{"formula": "W2CrReO12", "sg": "Imm2", "xc": "PET-OMat-S (machine-learned potential)", "lowest optical phonon at the zone centre (negative if imaginary) [cm⁻¹]": -81.77}
{"formula": "In", "sg": "#12", "xc": "RPBE", "density of states within about 0.4 eV of the Fermi level [states/eV per atom]": 0.497}
{"formula": "SnO", "sg": "#31", "case": "+0.5% uniaxial strain along [001]", "measured": "unstrained SnO (P4/nmm): volume 17.48 Å³/atom (diffraction)", "xc": "PET-OMat-S+D3(BJ) (machine-learned potential)", "volume [Å³/atom]": 18.1}
{"formula": "Hg2SSe", "sg": "#156", "xc": "LAK", "volume [Å³/atom]": 29.6}
{"formula": "ScLa2InO6", "sg": "R3", "xc": "DFT (PBEsol)", "volume [Å³/atom]": 13.7}
{"formula": "Ir2Cu", "sg": "#123", "xc": "DFT-LDA", "density of states within about 0.2 eV of the Fermi level [states/eV per atom]": 1.380}
{"formula": "BaSrZr2O6", "sg": "#123", "xc": "DFT (PBE)", "electron effective mass [m_e]": 0.48}
{"formula": "WC-type NbN", "sg": "P-6m2", "case": "+1% biaxial strain in the (0001) plane, other dimensions held", "xc": "DFT (PBE)", "density of states within about 0.2 eV of the Fermi level [states/eV per atom]": 0.118, "energy relative to the unstrained cell [meV/atom]": 4.888, "mean in-plane stress, positive in tension [GPa]": 7.341}
{"formula": "Ca2Zn5O7", "sg": "#160", "xc": "rigid-ion Morse (force field)", "remark": "without LO-TO splitting", "highest zone-center phonon [cm-1]": 721}
{"formula": "cubic CsPbF3", "xc": "MACE-MPA-0 (machine-learned potential)", "shear modulus (Hill average) [GPa]": 16.94, "Young's modulus (Hill average) [GPa]": 44.27, "elastic constant C11 [GPa]": 79.29, "elastic constant C12 [GPa]": 17.67, "elastic constant C44 [GPa]": 11.09, "Poisson's ratio (Hill average)": 0.307}
{"formula": "Sr2TiPbO6", "sg": "Amm2", "case": "at 12 GPa", "xc": "MACE-MPA-0 (machine-learned potential)", "volume [Å³/atom]": 13.1}
{"formula": "MnNiSbI", "sg": "#156", "case": "on the lattice of FeNiSbI", "xc": "DFT (PBEsol)", "density of states within about 0.2 eV of the Fermi level [states/eV per atom]": 0.611, "mean Fermi velocity [10⁵ m/s]": 3.346, "spin polarisation near the Fermi level [%]": -25.30, "largest spin moment on one atom [μB]": 2.864}
{"formula": "W4Se7S", "sg": "#8", "case": "+1.5% shear strain between [001] and [010]", "xc": "GFN1-xTB (tight binding)", "remark": "doubtful", "electron effective mass [m_e]": 0.63}
{"formula": "Ca3In2As4", "sg": "Pnnm", "case": "-3% biaxial strain in the (010) plane", "xc": "DFT (PBEsol)", "volume [Å³/atom]": 24.1}
{"formula": "WTe2", "case": "sheet", "xc": "DFT (PBE)", "ionization potential [eV]": 4.70}
{"formula": "HfWN", "sg": "Cm", "xc": "PET-MAD-S 1.6 (machine-learned potential)", "lowest optical phonon at the zone centre (negative if imaginary) [cm⁻¹]": 86.58}
{"formula": "FePtNi6", "sg": "#25", "case": "+1.5% biaxial strain in the (001) plane, other dimensions held", "xc": "DFT (PBEsol)", "remark": "doubtful", "energy relative to the unstrained cell [meV/atom]": 7.667}
{"formula": "rock-salt YSe", "sg": "#225", "case": "+1.2% biaxial strain in the (001) plane", "measured": "unstrained YSe (Fm-3m): volume 23.76 Å³/atom (diffraction)", "xc": "MACE-MPA-0 (machine-learned potential)", "volume [Å³/atom]": 24.6}
{"formula": "Bi3SbS6", "case": "nanosheet", "xc": "DFT (PBEsol)", "remark": "doubtful", "ionization potential [eV]": 6.14}
{"formula": "MgMnTe2", "sg": "#115", "xc": "TPSS", "magnetic moment [μB/atom]": 0.00}
{"formula": "GaSe", "case": "nanosheet, +1% biaxial strain in its plane", "xc": "HSE06 hybrid DFT", "calculated band gap [eV]": 2.84}
{"formula": "Li2V6TlO12", "sg": "#147", "xc": "PBE+U", "lattice constant a [Å]": 9.438, "lattice constant c [Å]": 2.913}
{"formula": "AlB3Sb4", "sg": "#215", "case": "+4.5% shear strain between [001] and [110]", "xc": "GW (G0W0@PBEsol)", "remark": "doubtful: the step to a band edge, which was taken from another method's bands, may not hold here", "calculated band gap [eV]": 0.00}
{"formula": "MgAl2", "sg": "#139", "case": "at 4 GPa", "xc": "DFT (PBE)", "density of states within about 0.2 eV of the Fermi level [states/eV per atom]": 0.389, "mean Fermi velocity [10⁵ m/s]": 10.95}
{"formula": "α-cristobalite SiO2", "case": "-1% uniaxial strain along [001]", "measured": "unstrained SiO2 (P42/mnm): optical gap 8.75 eV (single crystal, 290 K, optical absorption threshold)", "xc": "HSE06@PBE", "calculated smallest direct gap [eV]": 7.333}
{"formula": "CsCl-type MnAu", "case": "-3% biaxial strain in the (111) plane", "xc": "SevenNet-l3i5 (machine-learned potential)", "volume [Å³/atom]": 16.4}
{"formula": "Hf4CN3", "sg": "Pm-3m", "case": "at 7.5 GPa", "xc": "DFT (PBEsol)", "density of states within about 0.2 eV of the Fermi level [states/eV per atom]": 0.254, "elastic constant C12 [GPa]": 116.6, "elastic constant C44 [GPa]": 156.6}
{"formula": "RuSi", "sg": "#194", "case": "started as NiAs type", "measured": "RuSi (phase not stated): formation enthalpy -67 kJ/mol, or -0.347 eV/atom (298 K)", "xc": "PET-OMat-S (machine-learned potential)", "formation energy [eV/atom]": -0.39}
{"formula": "TiPtTe4", "sg": "#10", "xc": "DFT (PBEsol)", "calculated band gap [eV]": 0.00}
{"formula": "Au2GeO2", "sg": "#15", "case": "on the lattice of Ag2GeO2", "xc": "DFT (PBEsol)", "calculated smallest direct gap [eV]": 0.915}
{"formula": "wurtzite AlN", "case": "-0.8% biaxial strain in the (10-10) plane", "measured": "unstrained AlN (P63mc): volume 10.43 Å³/atom (diffraction)", "xc": "PET-MAD-S 1.6 (machine-learned potential)", "volume [Å³/atom]": 10.3}
{"formula": "HfSnSi2O8", "sg": "#119", "case": "+4.5% shear strain between [100] and [001]", "xc": "HSE06@PBE", "calculated band gap [eV]": 4.40}